Simulation summary

Task: estimate the PBEsol result for the (100) surface of HfTiB2 (space group Pmn21) (4.7 Å film).
Answer: surface formation energy 3.2 J/m²

Q: What does EAM (force field) give for orthorhombic FePdNi (space group Imm2) (remark: without LO-TO splitting)?
A: The ω_max(Γ) is 238 cm^-1.

Measurements on InAs (F-43m) find a volume of 27.79 Å³/atom (diffraction).
Q: What does GFN1-xTB (tight binding) give for ZB InAs?
A: The volume per atom is 28 Å³/atom.

Q: What does LDA give for orthorhombic BeBrCl (space group Ima2) (remark: doubtful: it includes the strain energy of another functional's geometry)?
A: The ΔE_mix vs. Ibam BeCl2 and Ibam BeBr2 is 1.954 meV/atom.